## Ge₃N₄ (I-43d, No. 220)
HSE06 hybrid DFT results
calculated VBM–CBM gap: 3.42 eV

## PtIrHfScSb₂ (P3m1, No. 156)
r2SCAN+rVV10 results
volume per atom: 20.9 Å^3/atom

## TaInOF₄ (P4/mmm, No. 123)
HSE06 hybrid DFT results
calculated Eg (direct): 4.88 eV
calculated Eg^SOC: 4.24 eV
D_calc: 4.83 g cm⁻³
E_compound − E_competing phases: 11 meV atom⁻¹

## LiH (P63/mmc)
r2SCAN, of the electrons alone, at long wavelengths results
Δn: 0.131
real part of the refractive index: 1.804
measured: LiH (Fm-3m): refractive index 1.9847 (at 589.2 nm, 298 K, prism refraction)

## Al₈Si₁₅As₉ (P3m1, No. 156)
r2SCAN meta-GGA results
volume per atom: 21.7 Å^3/atom

## Nb15Si4N21 (P-6m2), gap: HSE06
r2SCAN, with independent particles results
absorber thickness for OD = 3 at λ = 193 nm: 59 nm
refractive index n of the film at 193 nm: 2.60
k (film, λ = 193 nm): 1.73

## MoLaN₃ (R3c, No. 161)
r2SCAN meta-GGA results
ΔHf: -1.10 eV atom⁻¹

## Zr₂Hf₁₄C₉ (P3m1, No. 156)
r2SCAN meta-GGA results
current spin polarisation (positive for majority spin): 0.00 %
minimum plasma frequency over all directions: 0.70 eV
ħω_p (largest principal component): 3.19 eV
ρλ figure of merit: 23.8 10⁻¹⁶ Ω m²
ρ × λ (best axis): 16.4 10⁻¹⁶ Ω m²
ρ × λ (worst-case axis): 264.1 10⁻¹⁶ Ω m²

## YMgO2F (R3m), temperature: 300
Boltzmann equation in r2SCAN results
Tr(κL)/3 (r2SCAN, T = 300 K): 15.2 W m-1 K-1
lowest principal lattice thermal conductivity at 300 K from the phonon Boltzmann equation with r2SCAN force constants: 13.64 W m-1 K-1
anisotropy factor κ_lat(max)/κ_lat(min) at T = 300 K from the BTE with the r2SCAN meta-GGA: 1.17
mean relative spectral width of the phonon modes at 300 K from Boltzmann transport theory at the r²SCAN level: 1.70 %
fractional contribution of intermode tunnelling to κph at T = 300 K from the phonon Boltzmann equation in r2SCAN: 2.00 %

## CdZnI4 (P-43n)
HSE06 hybrid DFT results
calculated VBM–CBM gap: 3.94 eV

## YBO₃ (R-3c, No. 167)
r2SCAN meta-GGA results
r2SCAN high-frequency relative permittivity: 3.18

## Mg5HfTa2N8 (P-1)
HSEsol results
net magnetization: 0.00 Bohr magnetons per atom

## Be₆Cu (R-3, No. 148), spin-orbit: if heavy
isotropic Eliashberg theory in r2SCAN results
superconducting Tc within the isotropic approximation to Eliashberg theory: 0.1 K

## Mo₂CrScBa₄O₁₂ (R-3m, No. 166)
r2SCAN meta-GGA results
D_calc: 6.48 g cm⁻³
E_compound − E_competing phases: 8 meV atom⁻¹
crystal binding energy relative to isolated atoms: 5.97 eV atom⁻¹
density of states at the Fermi energy: 0.24 per eV per atom

## GaZnCd₂Si₂As₅S(100) slab (P1, No. 1)
r2SCAN meta-GGA results
E_surf: 0.55 J/m2

## GaNaGeSe₄ (I-4, No. 82)
DD-r2SCANH with spin-orbit coupling results
lowest direct band-to-band transition energy minus band gap in DD-r2SCANH: 0.24 eV

## Mo₂CuLiN₄ (R3m, No. 160)
r2SCAN+rVV10 results
ωp,mid/ωp,max (principal values): 1
solar absorptance of a flat surface: 63 %
visible light transmission (VLT) at 10 nm film thickness: 50 %
negative of the ratio of the real to the imaginary part of the permittivity at 633 nm: 0.00
reflectance at 633 nm: 28 %
difference in %R between polarizations (λ = 633 nm): 8 points

## ScOI (Pmmn, No. 59)
r2SCAN+rVV10 results
volume per atom: 22.9 Å^3/atom

## SrSb₂Te₆Se₄ (C222₁, No. 20), gap: HSE06, wavelength: 589, thickness: 50
r2SCAN with independent particles and HSE06's gap results
spread of the absorption onset energy E_onset between polarisations: 0.02 eV
α at λ = 589 nm: 50.06 per μm
theoretical maximum solar cell efficiency for a film 50 nm thick: 22.0 %
ε∞ (IPA): 16.69

## BeMg₂P₂ (P6₃/mmc, No. 194)
r2SCAN with independent particles and G0W0's gap, where absorption reaches 1 per μm results
remark: by direct transitions alone, 1.28 eV above the indirect gap
optical absorption edge taken at α = 1 μm⁻¹: 3.32 eV

## WHf₂C₃ (R-3m, No. 166)
r2SCAN meta-GGA results
net magnetization: 0.00 Bohr magnetons per atom

## Ti₅Sc₁₂N₁₈(-223) slab (P-1, No. 2)
r2SCAN meta-GGA results
E_surf: 1.30 J/m2

## RaTe (Fm-3m, No. 225), temperature: 300
Boltzmann equation in r2SCAN results
Tr(κL)/3 (r2SCAN, T = 300 K): 5.09 W m-1 K-1
lowest principal lattice thermal conductivity at 300 K from the phonon Boltzmann equation with r2SCAN force constants: 5.09 W m-1 K-1
anisotropy factor κ_lat(max)/κ_lat(min) at T = 300 K from the BTE with the r2SCAN meta-GGA: 1.00
mean relative spectral width of the phonon modes at 300 K from Boltzmann transport theory at the r²SCAN level: 1.13 %
fractional contribution of intermode tunnelling to κph at T = 300 K from the phonon Boltzmann equation in r2SCAN: 0.51 %

## MgLi₂F₄ (R-3m, No. 166)
HSE06 hybrid DFT results
remark: with a line 82% as strong at 206 cm⁻¹
frequency ω of the mode with the highest IR intensity at the HSE06 level: 511 cm⁻¹